Simulation summary

| Compound | Space group | Case | Functional | Remark | Theoretical Eg [eV] | experimental value |
|---|---|---|---|---|---|---|
| hexagonal TiZn₃ (0001) | P6₃/mmc | film 4.3 angstroms in thickness | N12-SX | - | 0.00 | - |
| orthorhombic ordered Cd₀.₅Hg₀.₅Te | Pmn2₁ | - | WC | doubtful: the gap is so narrow that the bands may be crossed or inverted | 0.06 | - |
| tetragonal AgSe₂Y (001) | P4̄2₁m | film 12.8 angstroms in thickness | HSEsol | - | 2.34 | - |
| Ba2HfO4 | I4/mmm | (001) surface, 13.3 Å film | PBE0@PBE | - | 4.76 | - |
| Cu2SiS3 | Cmc21 | - | HISS | - | 2.98 | Cu2SiS3 (Cc): band gap = 2.56 eV (powder) |
| monoclinic FeNi₄Pd₆Ru | C2/m | - | HSE12 | - | 0.00 | - |
| tetragonal BaIr₂Sn₂ (100) | I4/mmm | film 4.4 angstroms in thickness | PBEsol | - | 0.00 | - |
| tetragonal AlCu₂InS₄ (100) | I4̄2m | film 13.5 angstroms in thickness | PBEsol | - | 0.70 | - |